rhombohedral ordered Si<sub>0.5</sub>Sn<sub>0.5</sub> in R-3m, #166 by r2SCAN (remark: doubtful: it includes the strain energy of another functional's geometry) -> formation energy from the elements 0.24 eV per atom
tetragonal intermetallic Sc<sub>2</sub>Ni<sub>2</sub>Sn in P4/mbm, #127 by LDA (VWN) -> electronic DOS in a window of about ±0.2 eV centered on the Fermi energy 0.660 states/eV per atom
BaSrIn4Sb4 in P-3m1 by PET-OMat-S (machine-learned potential) -> compression modulus 34 GPa
cubic copper aluminum chromium sulfide CuAlCr<sub>4</sub>S<sub>8</sub> in F-43m, #216, under biaxial strain of +1.5% in the (001) plane, other dimensions fixed by r2SCAN -> largest single-site spin moment (m<sub>max</sub>) 2.789 μB [lab value: unstrained CuAlCr4S8 (F-43m): ordered moment = 2.2 μB (for Cr, 2 K, powder neutron diffraction)]
GeSi3C3Sn in P3m1, at 3 GPa by SevenNet-l3i5 (machine-learned potential) -> volume per atom 14.0 A^3/atom
3R-molybdenum(IV) sulfide, -1% isotropic strain within the (0001) plane by non-SCC DFTB+LJ (tight binding) -> calculated min. direct gap 2.353 eV
tetragonal gold indium tin antimonide Au<sub>2</sub>InSn<sub>2</sub>Sb in P-4m2, #115 by MACE-MPA-0 (machine-learned potential) -> single-crystal elastic constant C44 2.41 GPa
Pt7Si4 in Imm2 by WC -> electronic DOS in a window of about ±0.4 eV centered on the Fermi energy 0.321 states/eV per atom
TaRuPtCo in Pmmm, at 7.5 GPa by r2SCAN -> electronic DOS in a window of about ±0.2 eV centered on the Fermi energy 0.521 states/eV per atom, average v<sub>F</sub> 4.404 10⁵ m/s
AuO2 in R-3m by rev-vdW-DF2 -> lowest optical phonon frequency at Γ (imaginary shown as negative) 338.5 cm^-1
L12 PtAu3 in Pm-3m, -0.5% uniaxial strain along [111] by EAM (force field) -> strain-induced change in total energy 0.206 meV/atom, uniaxial stress (+ tensile, − compressive) -0.764 GPa
MnNiP2S6 in C2, -3.6% biaxial strain in the (001) plane by PBE0 -> calculated energy band gap 2.53 eV